rhombohedral ordered Cd0.625Hg0.375S0.5Se0.5 [R3m]
functional: r2SCAN
cell volume per atom: 27.4 Å³ per atom

orthorhombic Pt2Nb [Immm]
functional: PBEsol
E_f: -0.74 eV atom⁻¹

trigonal ordered Sn0.2Si0.8C [P3m1], +4.5% uniaxial strain parallel to [11-20]
functional: PBE+D3(BJ)
effective mass of electrons: 0.44 mₑ

orthorhombic HCrO2 [Cmcm]
functional: LDA
cell volume per atom: 8.1 Å³ per atom
measured: HCrO2 (Pmn21): volume 7.70 Å³/atom (diffraction)

tetragonal NbTiSr2O6 [P4/mmm], -3% (001) biaxial strain
functional: PBE
lattice constant a: 3.887 angstrom
c lattice constant: 8.157 angstrom
calculated density: 5.551 g cm⁻³
mean NN distance: 2.117 angstrom
shortest Nb–neighbor distance in the first coordination shell: 1.943 angstrom
d_max from Nb to its first coordination shell: 2.046 angstrom

nickeline (NiAs) [P63/mmc], +2.25% uniaxial strain along [11-20], other dimensions held
functional: LDA
remark: doubtful
mean carrier speed at the Fermi energy: 5.190 10⁵ m/s

A15 Mo3Pt [Pm-3n]
functional: PBEsol
cell volume per atom: 15.2 Å³ per atom
measured: volume 15.50 Å³/atom (diffraction)

tetragonal NbAlSr2O6 [P4/mmm]
functional: SCAN
remark: doubtful: it includes the strain energy of another functional's geometry
E_f: -3.25 eV atom⁻¹

PdNi3Ge2Si2 [Pm]
functional: PBEsol
cell volume per atom: 13.2 Å³ per atom

tetragonal Nb3Zr2C2N3 [I4mm], -3% (100) biaxial strain
functional: RPBE
D(E) averaged from about 0.2 eV below to about 0.2 eV above EF: 0.400 states/eV per atom

MnP-type IrSi, under 10 GPa
functional: MACE-MPA-0 (machine-learned potential)
cell volume per atom: 13.6 Å³ per atom
measured: IrSi (Pnma) at ambient pressure: volume 13.99 Å³/atom (diffraction)

hexagonal ordered Mg0.5Cd0.5C6 [P6/mmm]
functional: PET-OMAD-S (machine-learned potential)
second-order elastic constant C11: 640.7 GPa
second-order elastic constant C12: 129.4 GPa
second-order elastic constant C13: -52.85 GPa
second-order elastic constant C33: 201.5 GPa
second-order elastic constant C44: -2.27 GPa